orthorhombic tridymite (SiO2) (C2221) by HSE06 => calculated width of the largest electronic gap close to E_F 7.285 eV, calculated energy gap between occupied and unoccupied states 7.285 eV; vs expt.: SiO2 (amorphous, fused silica): band gap 8.9 eV
BiSb3Se2Te4, neutral Se vacancy (next to 2 Bi and 4 Sb) in a sheet, 20-atom cell by GLLB-SC => calculated width of the largest electronic gap close to E_F 0.647 eV, calculated energy gap between occupied and unoccupied states 0.647 eV
Mo2SSeTe2 (P3m1) by PBE0 => calculated width of the largest electronic gap close to E_F 1.666 eV, calculated energy gap between occupied and unoccupied states 1.666 eV
Cd2In3GaO8 (cadmium indium gallium oxide) (R-3m) by revPBE => calculated width of the largest electronic gap close to E_F 1.207 eV, calculated energy gap between occupied and unoccupied states 1.207 eV
Ge3N8Si3 (P-6), neutral nitrogen monovacancy (V_N) (next to 3 Ge), 28-atom cell by PW91 => calculated width of the largest electronic gap close to E_F 1.579 eV, calculated energy gap between occupied and unoccupied states 0.000 eV
GeO4Sn (P21/c), neutral germanium monovacancy (V_Ge), 36-atom cell by HSE06 => calculated width of the largest electronic gap close to E_F 1.021 eV, calculated energy gap between occupied and unoccupied states 0.982 eV, M_tot per cell 4 μB, maximum site-projected spin moment 0.698 μB
SSeSn (P3m1) by LDA => calculated width of the largest electronic gap close to E_F 0.258 eV, calculated energy gap between occupied and unoccupied states 0.258 eV; vs expt.: SSeSn (alloy, P-3m1): band gap 1.59 eV (nanostructure, diffuse reflectance)
AuBr, S substituting for Br in a sheet, 1 in 18 by PBEsol => calculated width of the largest electronic gap close to E_F 1.793 eV, calculated energy gap between occupied and unoccupied states 0.000 eV
diamond cubic Si, boron on a lattice site (B_Si), 1 in 54 by LDA => calculated width of the largest electronic gap close to E_F 0.466 eV, calculated energy gap between occupied and unoccupied states 0.000 eV; vs expt.: undoped Si (adamantine, Fd-3m): band gap 1.12 eV (300 K)
3C-SiC (F-43m), P substituting for C, 1 in 16 by PBE0 => calculated width of the largest electronic gap close to E_F 1.385 eV, calculated energy gap between occupied and unoccupied states 0.000 eV; vs expt.: undoped SiC (β, sphalerite, F-43m): band gap 2.3 eV (298 K)
2H-AlCuO2 (P63/mmc), neutral oxygen monovacancy (V_O), under -2.4% of biaxial strain in the (0001) plane, 32-atom cell by PBE => calculated width of the largest electronic gap close to E_F 1.679 eV, calculated energy gap between occupied and unoccupied states 1.679 eV
Ge3Si5 (C2/c) by HSE06@PBE => calculated width of the largest electronic gap close to E_F 1.113 eV, calculated energy gap between occupied and unoccupied states 1.113 eV
In5AlP6 (indium aluminum phosphide) (P-4m2), neutral aluminum antisite on the indium site (Al_In) (site 3 of 3), 24-atom cell by HSE06 => calculated width of the largest electronic gap close to E_F 1.644 eV, calculated energy gap between occupied and unoccupied states 1.644 eV
BaGeO6SrZr (F-43m), neutral strontium antisite on the barium site (Sr_Ba), 40-atom cell by TPSS => calculated width of the largest electronic gap close to E_F 4.287 eV, calculated energy gap between occupied and unoccupied states 4.287 eV
Ge2SSe, nanosheet by PBE => calculated width of the largest electronic gap close to E_F 1.309 eV, calculated energy gap between occupied and unoccupied states 1.309 eV
WMoSe4 (P-6m2), neutral W-on-Mo antisite, 24-atom cell by rev-vdW-DF2 => calculated width of the largest electronic gap close to E_F 0.909 eV, calculated energy gap between occupied and unoccupied states 0.909 eV; vs expt.: Mo0.5W0.5Se2 (monolayer, P63/mmc): optical gap 1.65 eV (monolayer, 12 K, photoluminescence)